NaAuF4 (I4/mcm) by GLLB-SC (remark: doubtful) → directional harmonic mean hole mass ⟨1/m$_{h}$*⟩⁻¹ 2.644 m0
Cs$_{2}$Nb$_{2}$I$_{3}$Br$_{3}$ (Amm2, No. 38), (001) in-plane biaxial strain of +0.5% by HSE06@PBE → computed minimum direct band gap 1.639 eV
CuPF$_{4}$ (Cmmm, No. 65), at p = 8 GPa by PBEsol → volume per atom 11.6 Å³/atom
Ga$_{6}$AsN$_{5}$ (P31m, No. 157), (0001) in-plane biaxial strain of +0.8% by SevenNet-0 (machine-learned potential) → E(ε) − E(0) 0.939 meV atom⁻¹, avg. in-plane stress (+ = tension) 1.397 GPa
BeCe$_{2}$As$_{2}$Te (P$\bar{6}$m2, No. 187), at p = 6 GPa by PBEsol → volume per atom 27.4 Å³/atom
cubic PbTiO3 (Pm-3m), started as Pmmm by r2SCAN → volume per atom 12.2 Å³/atom; vs measured: PbTiO3 (P4mm): volume = 12.66 Å³/atom (90 K, diffraction)
AuCuSn$_{2}$ (Pnnm, No. 58) by PBE → computed E$_{gap}$ 0.00 eV
cubic titanium monoboride, in the TiC lattice by MACE-MPA-0 (machine-learned potential) → polycrystalline P-wave velocity 10.45 km s⁻¹, polycrystalline shear wave velocity 5.267 km s⁻¹, Debye characteristic temperature from elastic data 811.7 K; vs measured: unstrained TiB (Pnma): Debye temperature = 662 K (calorimetric, traces of TiB2, low-temperature specific heat)
zincblende aluminum phosphide (F$\bar{4}$3m, No. 216), (001) in-plane biaxial strain of +1.6% by GFN1-xTB (tight binding) → E(ε) − E(0) 3.240 meV atom⁻¹, avg. in-plane stress (+ = tension) 1.471 GPa
Pb$_{2}$MgSe$_{2}$Te (P$\bar{3}$m1, No. 164), uniaxially strained by +2.4% along [0001] by r2SCAN → volume per atom 28.4 Å³/atom
Ga$_{2}$AlP$_{3}$ (P3m1, No. 156), (11$\bar{2}$0) in-plane biaxial strain of +0.5% by MACE-MPA-0 (machine-learned potential) → volume per atom 21.0 Å³/atom
HfZrO4 (Pc), at 8 GPa by r2SCAN → lattice parameter a 5.022 Å, unit cell dimension b 5.193 Å, c-axis lattice parameter 5.138 Å, ρ$_{calc}$ 8.357 g cm⁻³, mean nearest-neighbour distance 2.053 Å, shortest O–X distance (X in the first shell) 2.016 Å
Ti3Co3GeSi2 (P-62m) by optB86b-vdW → volume per atom 13.1 Å³/atom
TaNb$_{3}$Si$_{3}$Ge (Pm, No. 6), uniaxially strained by -1.2% along [001] by PET-MAD-S 1.6 (machine-learned potential) (remark: doubtful: it relaxed to a cell whose proportions differ from the given one's by over 8%) → E(ε) − E(0) 1.219 meV atom⁻¹, uniaxial stress (tension positive) -1.678 GPa
gallium arsenide (P6$_{3}$/mmc, No. 194) by GFN1-xTB (tight binding) → volume per atom 19.8 Å³/atom; vs measured: GaAs (F-43m): volume = 22.59 Å³/atom (diffraction)
ilmenite-type ZnTiO3 (R-3) by PBEsol (remark: doubtful) → average electron effective mass 3.26 m0
SrBiO$_{2}$I (Cmcm, No. 63), uniaxially strained by -0.5% along [100] by PBEsol+D3 → computed minimum direct band gap 3.175 eV
In$_{2}$Ga$_{3}$AlP$_{6}$ (P3m1, No. 156) by PBEsol → ΔH$_{f}$ -0.34 eV atom⁻¹
Ag$_{5}$CuSn$_{6}$ (P$\bar{3}$m1, No. 164), (0001) in-plane biaxial strain of -1% by LDA (remark: doubtful) → E(ε) − E(0) 2.396 meV atom⁻¹
MgO (Fm-3m) by PBE+D3(BJ) → computed minimum direct band gap 4.783 eV; vs measured: band gap = 7.8 eV (rock-salt, approximate)
half-Heusler titanium cobalt antimonide by PBE0 → computed minimum direct band gap 3.218 eV
Zn2SnGeO6 (C2/m), +1% uniaxial strain along [001] by rigid-ion Morse (force field) → E(ε) − E(0) 0.877 meV atom⁻¹, uniaxial stress (tension positive) 2.403 GPa
FeNi$_{2}$ (Cmmm, No. 65), (100) in-plane biaxial strain of +1.5% by revTPSS → electronic DOS in a window of about ±0.2 eV centered on the Fermi energy 0.775 states/eV per atom, spin polarization P close to the Fermi level -60.31 %, largest atomic spin magnetic moment 2.819 μ_B
RuFe (Cmmm, No. 65) by PBE → magnetic moment per atom 1.68 μ_B/atom
NbSF$_{2}$ (P4/mmm, No. 123), (001) in-plane biaxial strain of -1.5% by PBE → computed E$_{gap}$ 0.00 eV
NaLiMo$_{2}$O$_{4}$ (C2/m, No. 12), (100) in-plane biaxial strain of +1.6% by PBE → electronic DOS in a window of about ±0.2 eV centered on the Fermi energy 0.120 states/eV per atom
SnPbGe$_{2}$ (R3m, No. 160) by PBEsol → volume per atom 30.1 Å³/atom
Hf$_{2}$NbCN$_{2}$ (Imm2, No. 44) by PET-OMat-S (machine-learned potential) → lowest zone-center optical phonon frequency (negative if imaginary) 116.9 1/cm
MnCoPt$_{3}$Ni$_{3}$ (P$\bar{4}$m2, No. 115) by PBE → ΔH$_{f}$ -0.17 eV atom⁻¹
chalcopyrite copper aluminum disulfide, uniaxially strained by +2% along [100] by GLLB-SC → directional harmonic mean hole mass ⟨1/m$_{h}$*⟩⁻¹ 0.758 m0; vs measured: unstrained CuAlS2 (I-42d): hole mass = 1.1 m_e (single crystal, heavy holes, topmost valence band V1, from exciton translation mass 1.0-1.3, exciton reflectivity analysis)
α-zirconium monosilicide (Pnma, No. 62) by r2SCAN → volume per atom 17.7 Å³/atom; vs measured: volume = 17.41 Å³/atom (diffraction)
rocksalt indium nitride (Fm$\bar{3}$m, No. 225) by AM05 → Voigt–Reuss–Hill shear modulus 101.9 GPa, Young's modulus (Voigt–Reuss–Hill average) 256.7 GPa, C$_{11}$ 282.0 GPa, C$_{12}$ 125.6 GPa, C$_{44}$ 121.7 GPa, Voigt-Reuss-Hill Poisson ratio ν$_{VRH}$ 0.259